Computed values

Task: estimate the HSE06 result for CsYHgSe₃ (Cmcm).
Answer: calculated minimum direct band gap 2.36 eV
Experimentally, CsYHgSe3 (Cmcm) has a band gap of 2.54 eV (single crystal, (001) face, single-crystal optical absorption).

Q: What does r²SCAN give for the (12-32) surface of Y2Mn5Co12 (R-3m)?
A: The surface energy γ is 1.88 J/m2.

Q: What does r²SCAN give for a neutral Mn vacancy in orthorhombic MnNiGe (Pnma)?
A: The total magnetic moment difference (cell with one vacancy minus perfect cell) is -2.51 μ_B.

Task: estimate the RPBE result for the (010) surface of Pd3B (Pnma).
Answer: vacuum work function 4.17 eV

Task: estimate the optB86b-vdW result for ScAsTe (P4/nmm).
Answer: mean atomic volume 21.9 Å³ per atom

Q: What does r²SCAN give for SrPt₂InGe (103) (P4/nmm)?
A: The surface energy γ is 0.88 J/m2.

Task: estimate the r²SCAN result for the neutral copper vacancy in Cu₄TeSe₅ (Pmmn) (under copper-rich conditions).
Answer: E_form 0.61 eV

Q: What does r²SCAN give for Ca₃GeN₃ (0001) (R3̄)?
A: The surface energy γ is 1.01 J/m2.

Task: estimate the r²SCAN result for Ca6MnO8 (Fm-3m).
Answer: E_f -3.01 eV/atom

Task: estimate the RPBE result for Mg₂Zr₂Ti (001) (I4/mmm).
Answer: RPBE-calculated carbon adsorption energy ΔE_C* 2.11 eV

Task: estimate the r²SCAN result for the (100) surface of KPaO3 (Pm-3m).
Answer: surface energy γ 0.91 J/m2

Task: estimate the r²SCAN result for Ni₂Pb (P6₃/mmc).
Answer: theoretical density 12.24 g/cm^3, energy above the lowest-energy combination of other phases 275 meV per atom, cohesive energy (E_coh) 3.75 eV/atom and electronic density of states at the Fermi level N(EF) 0.67 per eV per atom

Q: What does r²SCAN give for YScO₂(O₂) (Cm)?
A: The ion-clamped dielectric constant (r²SCAN) is 4.19.

Q: What does the study of a defect (r2SCAN+rVV10, against HSE06's band edges) give for a nitrogen-for-sulfur substitution in Mg₂CdSeS₂ (Cmc2₁)?
A: The defect formation energy at mid-gap under the most favorable growth conditions is 2.02 eV.

Q: What does r2SCAN+rVV10 give for CsK₂ (101̄1) (P6₃/mmc)?
A: The surface energy γ is 0.13 J/m2.

Q: What does r2SCAN+rVV10 give for the (101) surface of Rb2Ba6Sb5HO (I4/mcm) (remark: may be polar)?
A: The surface energy γ is 0.59 J/m2.

Q: What does r2SCAN+rVV10 give for Sr₂LaBiO₆ (010) (P2₁/c)?
A: The surface energy γ is 1.17 J/m2.

Q: What does r²SCAN give for HfZn₂Al (111) (P4/mmm)?
A: The vacuum work function is 4.20 eV.

Task: estimate the the study of adsorption in HSE06+D4 (starting from r2SCAN+rVV10's structures) result for Ba₂Ag₂HfSe₅ (100) (C2/m) (slab: large).
Answer: HSE06-D4 adsorption energy of CO -0.29 eV

Task: estimate the r²SCAN result for Mg₃Rh₂Cd₃ (011̄2) (R3m).
Answer: surface energy γ 1.01 J/m2

Q: What does r2SCAN+rVV10 give for zinc-blende SnGe?
A: The elongation of the equilibrium crystal shape is 1, the degree of flatness of the equilibrium particle shape is 1, the weighted surface energy of the Wulff shape is 0.984 J/m2, the E_f of a 5 nm nanoparticle is 0.242 eV/atom and the degree of sphericity of the equilibrium crystal habit is 0.98.

Task: estimate the PBEsol result for the (10-10) surface of La3Pd4 (R-3).
Answer: surface energy γ 0.99 J/m2

Task: estimate the r²SCAN result for the (023) surface of V4GaN2 (Cmcm).
Answer: vacuum work function 4.06 eV

Q: What does HSE06 give for SbSiTe₃ (R3̄)?
A: The calculated minimum direct band gap is 0.76 eV and the calculated band gap with SOC is 0.49 eV.
When SbSiTe3 (R-3) is measured, the band gap is 0.6 eV (powder, optical absorption edge).

Task: estimate the r²SCAN result for YPdSn₂ (021) (Cmcm).
Answer: surface energy γ 0.74 J/m2

Task: estimate the r2SCAN+rVV10 result for CaScBi (I4/mmm) (remark: the magnetic order is undecided).
Answer: largest local moment 0.54 μ_B, saturation magnetisation μ_0M_s 0.11 T, absolute spin polarisation at the Fermi level 54 % and magnetic energy difference ΔE = E_other − EFM (lowest-energy other order) 1 meV per magnetic atom

Q: What does r2SCAN+rVV10 give for Tl₂PbW₂O₈ (R3̄m)?
A: The total magnetic moment per atom is 0.00 μB per atom.

Task: estimate the r²SCAN result for CdGeN2 (Pna21).
Answer: calculated minimum direct band gap 1.41 eV

Q: What does r²SCAN give for Hf₂RuOs (211) (Fm3̄m)?
A: The vacuum work function is 3.58 eV.

Task: estimate the r2SCAN+rVV10 result for Y2AsO (Pmmn).
Answer: E_f -2.51 eV/atom

Task: estimate the r²SCAN result for NdGaSi (112) (I4₁md) (remark: on the Si side of (112), next to Nd and Si).
Answer: r²SCAN barrier height ΔE‡ for dissociating adsorbed H₂ 0.52 eV, r2SCAN E_act for surface dissociation of H₂ (gas-phase initial state) 0.334 eV and ETS for H₂ dissociation in r2SCAN 0.33 eV

Q: What does r2SCAN+rVV10 give for ErVO4 (I41/a)?
A: The E_f is -3.36 eV/atom.